{"compound": "NiAs-type NiTe", "space_group": "P63/mmc", "observed": "formation enthalpy -0.195 eV/atom (NiAs type, 298 K)", "method": "optB88-vdW", "ΔHf [eV atom⁻¹]": -0.2}
{"compound": "HZO (HfZrO4)", "space_group": "P-4m2, tetragonal", "system": "uniaxial [110] strain of +1%", "observed": "Hf0.5Zr0.5O2 (orthorhombic Pca2_1 (ferroelectric), Pca21): static permittivity 32 (film, 10 nm, 300 K, capacitance-electric field measurement)", "method": "DFT (PBEsol)", "εs": 65}
{"compound": "GeSi3O8", "space_group": "Immm, orthorhombic", "method": "RPBE+D3", "volume [Å³/atom]": 8}
{"compound": "GeSi4C5", "space_group": "P3m1, trigonal", "method": "GFN1-xTB (tight binding)", "electron effective mass m* [m0]": 0.54}